Calculated properties

Within PBE, MgYGaO₄ (space group I4mm) is found to have a lowest Γ-point phonon frequency excluding acoustic modes (imaginary reported as negative) of -204.3 1/cm and an average high-frequency dielectric constant of 4.255. Within PW91, Ge₂Si₃C₃Sn₂ (space group P3m1) is found to have a DOS within ~0.2 eV of EF of 0.151 states/eV per atom. SnGe₂SiO₈ (space group Cmmm) (ε_[100] = -0.5%, uniaxial) was studied in HSE06@PBE, where its computed bandgap equals 3.69 eV. BaMgCd₄Sb₄ (space group P2/m) was studied in PBE, where its E_form equals -0.32 eV/atom. Zn₂NCl (space group P3m1) (under biaxial strain of +2% in the (0001) plane, other dimensions fixed) was studied in LDA, where its strain energy per atom equals 8.835 meV per atom and its half-trace of the in-plane stress tensor (compression negative) equals 4.284 GPa. MgCdF₄ (space group Cmmm) (+1.5% (010) biaxial strain) was studied in PBEsol (remark: without LO-TO splitting), where its maximum zone-center phonon frequency (no LO-TO splitting) equals 471 1/cm. NiAs-type RhTe was studied in PBE, where its mean atomic volume equals 20.6 Å³ per atom. When it is measured, the volume is 19.51 Å³/atom (diffraction). TiPb₃O₆ (space group P4/mmm) was studied in SevenNet-l3i5 (machine-learned potential), where its E_form equals -1.51 eV/atom. Ga₂AsSb (space group P4̄m2) (lattice parameters set to In₂AsSb values) was studied in PBEsol, where its mean distance to the closest neighbouring atom equals 2.698 Å and its average nearest-neighbor distance at the 4-coordinate Ga site equals 2.725 Å. CoNiSi4 (space group C2/m) (-4.5% biaxial strain in the (010) plane) was studied in PBE, where its longest Si–neighbour distance in the first coordination sphere equals 2.689 Å and its (010) out-of-plane strain equals 3.523 %. Within EAM (force field), PtAg3 (space group Pm-3m) (+2.25% biaxial strain in the (001) plane) is found to have a strain energy per atom of 5.244 meV per atom and a half-trace of the in-plane stress tensor (compression negative) of 2.146 GPa. Within PBE, a sheet of PbI2 (-1% biaxial strain in its plane) is found to have a computed bandgap of 2.53 eV. Within PBEsol, α-cristobalite SiO₂ (space group P4₁2₁2) (under an applied pressure of 12 GPa) is found to have a mean atomic volume of 10.4 Å³ per atom. In the lab, SiO2 (P41212) at ambient pressure shows a volume of 14.27 Å³/atom (296 K, diffraction). Within PET-OMat-S (machine-learned potential), Sc₂GaN₃ (space group C2/m) is found to have an E_form of -1.29 eV/atom. Within LDA, L10 MnGa (under an applied pressure of 3 GPa) is found to have a lowest Γ-point phonon frequency excluding acoustic modes (imaginary reported as negative) of 205.4 1/cm. HfZrO₄ (space group Cmmm) was studied in PBEsol, where its lowest Γ-point phonon frequency excluding acoustic modes (imaginary reported as negative) equals 109.8 1/cm, its average high-frequency dielectric constant equals 4.935 and its mean long-wavelength refractive index equals 2.221.